DFT results

Ti2H3Br3 [Amm2, orthorhombic]; HSE06+D3(BJ); magnetization M 0.04 μ_B/atom
NaCrSe2 [P-3m1, trigonal]; DFT-r2SCAN; magnetization M 0.75 μ_B/atom [lab value: NaCrSe2 (R-3m): saturation moment per atom = 0.75 μB (single crystal, in a saturating field, 2 K, SQUID magnetometry)]
V4Pt3Co [P4/mmm, tetragonal], with the lattice vectors of V4Ru3Co; optPBE-vdW; magnetization M 0.08 μ_B/atom
MgTi3Cu4 [R-3m, rhombohedral]; vdW-DF-C09; magnetization M 0.23 μ_B/atom
PtNi4Zn [Cmmm], spins alternating (001) planes; DFT-r2SCAN; magnetization M 0.00 μ_B/atom
CaMnAsH [P4/nmm, tetragonal]; DFT (LDA); magnetization M 0.38 μ_B/atom
Fe3B (triiron boride) [I-42m, tetragonal], -1.2% isotropic strain within the (100) plane; DFT-HSE06; magnetization M 2.05 μ_B/atom
MnS (manganous sulfide) [P42/mnm, tetragonal], under 2.5 GPa pressure; DFT-PBEsol; magnetization M 0.00 μ_B/atom
Ca2OsBiO6 [R-3, rhombohedral], -1% isotropic strain within the (0001) plane; DFT-r2SCAN; magnetization M 0.30 μ_B/atom
Ge2MnSe4 [C2/m], spins up-up-down; optB86b-vdW; magnetization M 0.10 μ_B/atom
ScFe2Ga4 [I4/mmm, tetragonal], under 6 GPa pressure; DFT-r2SCAN; magnetization M 0.63 μ_B/atom
MnCo2Bi3S6 [C2/m]; DFT-HSE06; magnetization M 0.35 μ_B/atom